Simulation summary

Calculations on the (001) surface plane of Ni (nickel) [Fm-3m, no. 225] (d_slab = 10.6 Å) with DFT-PBE yield a spin polarization near E_F of -80.54 % and a largest atomic spin magnetic moment of 0.760 Bohr magnetons.

With DFT-PBEsol, we obtain for a neutral Rb vacancy in RbCu4S3 [P4/mmm] (32-atom cell) a mean radial displacement of the defect's first coordination shell (positive outward) of 0.000 Å and a maximum host-atom displacement Δr_max of 0.036 Å.

Calculations on the zinc cadmium mercury sulfide ZnCdHg2S4 [P-42m, no. 111] with Stillinger-Weber (force field) yield a v_t (polycrystal) of 2.110 km/s and a Debye characteristic temperature from elastic data of 244.9 K.

With DFT-PBEsol, we obtain for thortveitite-type In2Ge2O7 [C2/m] a formation energy from the elements of -1.7 eV/atom.

With PBEsol+SOC, we obtain for a (001) film of CuNi3Sn2 (about 13 Å thick ({001} on the underlying tetragonal axes), with In for the outermost Sn) a DOS within ~0.2 eV of E_F of 0.690 states/eV per atom.

Calculations on the (11-20) surface plane of LiAlS2 (lithium aluminum disulfide) [R3m, no. 160] (d_slab = 5.6 Å) with DFT-PBEsol yield an average distance from each atom to its closest neighbor of 2.229 Å, a distance between the top and bottom atomic planes of the slab of 4.457 Å and a shortest interatomic distance d_min of 2.115 Å.

With DFT (LDA), we obtain for a sheet of Sb2Se3 [Pnma] (1 layer) a cleavage energy E_cl of 0.4 J m-2.

With DFT (LDA), we obtain for a neutral Na-on-Se antisite in Na2SeO4 [Fddd] (28-atom cell) a total spin magnetic moment of the cell of 5 Bohr magnetons and a largest atomic spin magnetic moment of 0.921 Bohr magnetons.

Calculations on a 2D sheet of ordered WS1.5Te0.5 [Pmn21, no. 31] (number of layers: 2) with PBE+D3(BJ) yield an average distance from each atom to its closest neighbor of 2.458 Å, a thickness t measured between outermost atomic centres of 9.950 Å and a mean spacing of neighbouring layers of 6.425 Å.

With DFT-PBEsol, we obtain for the (11-20) surface of wurtzite BP [P63mc] (4.8 Å film) (remark: doubtful: the gap is so narrow that the bands may be crossed or inverted) a theoretical bandgap energy of 0.1 eV. Experimentally, bulk BP (F-43m) has a band gap of 2.0 eV (300 K).

Calculations on Si_Ni⁰ in cobalt nickel silicide Co2NiSi6 [P-3m1, no. 164] (supercell of 36 atoms) with DFT-PBEsol yield a DOS within ~0.4 eV of E_F of 0.252 states/eV per atom.

Calculations on the (0001) surface plane of ScHf3 intermetallic [P63/mmc, no. 194] (d_slab = 10.1 Å) with PW91 (remark: doubtful: it includes the strain energy of another functional's geometry) yield a surface energy σ of 1.6 J m-2.

Calculations on a neutral Sn-on-Si antisite in GeSiCSn [R3m] (28-atom cell) with DFT-PBEsol yield a DOS within ~0.4 eV of E_F of 0.077 states/eV per atom.

With MACE-MPA-0 (machine-learned potential), we obtain for AgInAsCl [P3m1] a polycrystalline shear modulus in the Voigt-Reuss-Hill approximation of 11.01 GPa, a VRH Young's modulus of 30.04 GPa, an elastic modulus C11 of 51.77 GPa, an elastic modulus C12 of 26.60 GPa, an elastic modulus C13 of 26.30 GPa and an elastic modulus C33 of 73.38 GPa.

With DFT-PBE, we obtain for Co [Fm-3m] a volume of 11 Å³ per atom. Measurements on it find a volume of 11.13 Å³/atom (diffraction).

Calculations on Si6Ge2CSn3 [Cm, no. 8] with DFT-PBE (remark: doubtful: it includes the strain energy of another functional's geometry) yield a formation energy from the elements of 0.3 eV/atom.

Calculations on a 2D sheet of MoSTe [P-3m1, no. 164] (1L) with optB86b-vdW (remark: doubtful) yield an E_vac − E_VBM of 4.6 eV.

Calculations on the (010) surface of Li2CrO3 [Cc] (12.7 Å film) with DFT-PBE yield a DOS within ~0.2 eV of E_F of 0.357 states/eV per atom, a spin polarization near E_F of 100 % and a largest atomic spin magnetic moment of 2.047 Bohr magnetons.

With WC, we obtain for HfGeTi2O8 [I-4m2, no. 119] a conduction-band effective mass of 0.84 m_e.

Calculations on the (100) surface plane of sodium silver bromide NaAg4Br5 [C2/m, no. 12] (d_slab = 17.9 Å) with DFT (LDA) yield an E_vac − E_VBM of 6.2 eV.

Calculations on the (001) surface plane of titanium vanadium nitride Ti2VN3 [I4/mmm, no. 139] (d_slab = 6.3 Å) with DFT-PBEsol yield a surface energy σ of 1.2 J m-2.

Calculations on ordered Ge0.25Si0.75O2 [C2, no. 5] with DFT-PBE yield a lattice parameter a of 7.206 Å, a cell parameter along the b axis of 7.203 Å, a c-axis lattice parameter of 7.106 Å and a conventional unit-cell parameter β of 90.29 degrees.

With DFT-PBE, we obtain for cubic titanium hydride (111) (d_slab = 17.9 Å) a workfunction of 4.1 eV.

Calculations on a 2D sheet of β-CdH2O2 (number of layers: 3) with DFT-r2SCAN yield an electron affinity χ of 2.0 eV.